When rhombohedral Mg2AgO6Cl (R3) is calculated with PBEsol+D3(BJ) (remark: doubtful: it includes the strain energy of another functional's geometry), the ΔE_f is -0.8 eV/atom.
When L12 TiIr3 (Pm-3m) (external pressure of 6 GPa) is calculated with WC, the density of states N(E) averaged over approximately E_F ± 0.2 eV is 0.669 states/eV per atom and the mean magnitude of the group velocity on the Fermi surface is 4.937 10⁵ m/s.
When trigonal K2PbMnV2O8 (P-3m1) (constrained to the K2BaMnV2O8 lattice) is calculated with DFT (PBEsol), the theoretical electronic band gap is 1.5 eV.
We ran DFT (PBEsol) on cubic VPt7 intermetallic (Fm-3m) and found that its mean atomic volume is 15 Å^3/atom.
When monoclinic palladium niobium telluride PdNb2Te6 (C2/m) (uniaxially strained by -4.5% along [010]) is calculated with rVV10, the density of states N(E) averaged over approximately E_F ± 0.2 eV is 0.258 states/eV per atom, the energy difference ΔE with respect to the unstrained lattice is 15.46 meV/atom and the uniaxial stress (tension positive) is -4.189 GPa.
We ran DFT (r2SCAN) on rhombohedral Si3Mo2C2N3 (R3m) (external pressure of 16 GPa) and found that its mean atomic volume is 8 Å^3/atom.
When trigonal barium magnesium tantalum oxide Ba3MgTa2O9 (P-3m1) is calculated with DFT (LDA) (remark: doubtful), the direction-averaged hole mass m_h (harmonic mean) is 1.275 m₀.
When orthorhombic FeCoMn intermetallic (Pnma) (uniaxially strained by -1% along [010]) is calculated with hybrid DFT (HSE06), the mean atomic volume is 10 Å^3/atom.
When monoclinic nickel silver tin antimonide Ni3AgSn2Sb (Cm) is calculated with DFT (PBEsol), the ΔE_f is -0.1 eV/atom.
We ran hybrid DFT (HSE06) on tetragonal In3Sb2As (I4/mmm) (uniaxially strained by +1.6% along [110]) and found that its theoretical electronic band gap is 0.0 eV.
When tetragonal NdCu2BiO2Se2 (P4mm) is calculated with MACE-MPA-0 (machine-learned potential), the mean atomic volume is 18 Å^3/atom.
We ran DFT (LDA) on orthorhombic PtCu intermetallic (Cmmm) and found that its theoretical electronic band gap is 0.0 eV.
Experimentally, unstrained Ba2ZnS3 (Pnma) has a band gap of 3.18 eV (powder, optical absorption spectrum). When Ba2ZnS3 (Pnma) (+1.6% biaxial strain in the (001) plane, other dimensions held) is calculated with GW (G0W0@r2SCAN), the theoretical electronic band gap is 3.3 eV.
We ran DFT (PBEsol) on Ag2MnSeO6 (R3) (spins 120° spiral) (remark: doubtful: the gap is so narrow that the bands may be crossed or inverted) and found that its theoretical electronic band gap is 0.0 eV.
When cubic TaCo intermetallic (Pm-3m) ((001)-plane biaxial strain: -3%) is calculated with SOGGA (remark: not the ground state; doubtful), the magnetocrystalline anisotropy per atom (positive favours an easy axis over an easy plane) is 0.442 meV/atom and the E_MCA/V (easy axis positive) is 5.103 MJ/m³.
We ran DFT (r2SCAN) on orthorhombic Sc8BiSbTe6 (Fmm2) and found that its density of states N(E) averaged over approximately E_F ± 0.4 eV is 0.602 states/eV per atom.
We ran TM on tetragonal MnCo3Pt2Ni2 intermetallic (P-4m2) (external pressure of 4 GPa) and found that its total magnetic moment per atom is 1.3 μB per atom.
When triclinic C8H9NOS (P-1) (external pressure of 1.5 GPa) is calculated with GW (G0W0@r2SCAN), the theoretical minimum direct energy gap is 5.751 eV.
We ran DFT (PBEsol) on monoclinic Fe3Au8 intermetallic (C2/m) (FM) (remark: doubtful: the average over energy may be far from the value at the Fermi level itself, and can even change the other way) and found that its density of states N(E) averaged over approximately E_F ± 0.4 eV is 0.839 states/eV per atom.
We ran DFT (PBEsol) on tetragonal calcium gallium sulfide CaGa2S4 (I4/m) and found that its effective mass of electrons is 0.56 m₀.
We ran SOGGA on tetragonal ordered CoGa0.2Al0.8 (P4/mmm) and found that its ΔE_f is -0.6 eV/atom.
We ran vdW-DF-C09 on cubic nickel germanide Ni7Ge (Fm-3m) and found that its theoretical electronic band gap is 0.0 eV.
When cubic Ba4Pt intermetallic (Pm-3m) ((001)-plane biaxial strain: +0.75%) is calculated with DFT (r2SCAN), the theoretical electronic band gap is 0.0 eV.
When monoclinic RnF3 (P21/c) (constrained to the XeF3 lattice) is calculated with HISS+SOC, the theoretical minimum direct energy gap is 3.624 eV.
We ran DFT (PBEsol) on tetragonal V2MoNi intermetallic (P4/mmm) (external pressure of 3 GPa) (remark: doubtful) and found that its mean magnitude of the group velocity on the Fermi surface is 2.471 10⁵ m/s.
We ran DFT (PBEsol) on orthorhombic HfRhPb intermetallic (Pnma) and found that its bulk elastic modulus is 114 GPa.
We ran r2SCAN+D3(BJ) on 1T-PtSe2 (+2.25% (0001) biaxial strain, out-of-plane dimension fixed) and found that its mean nearest-neighbor separation is 2.537 Å, its shortest bond length from Se to its first coordination sphere is 2.537 Å and its first-shell Se bond distance (max.) is 2.537 Å.
We ran DFT (r2SCAN) on orthorhombic tin selenide Sn3Se4 (Pbam) (constrained to the Pb3Se4 lattice) and found that its theoretical electronic band gap is 0.0 eV.
When AuPF6 (Fm-3m) is calculated with DFT (LDA), the ΔE_f is -2.1 eV/atom.
Experiment gives MnNiSi (Pnma) at ambient pressure a saturation moment per atom of 0.773 μB (300 K, at 20 kOe). When hexagonal MnNiSi (external pressure of 1.5 GPa) is calculated with hybrid DFT (HSE06), the total magnetic moment per atom is 1.3 μB per atom.
We ran DFT (PBEsol) on orthorhombic H4Hg2N2BrCl (Pmm2) ((001)-plane biaxial strain: -2.4%) and found that its effective mass of electrons is 0.56 m₀.
We ran DFT (r2SCAN) on rhombohedral In2Ga3NSb4 (R3m) and found that its density of states N(E) averaged over approximately E_F ± 0.2 eV is 0.180 states/eV per atom.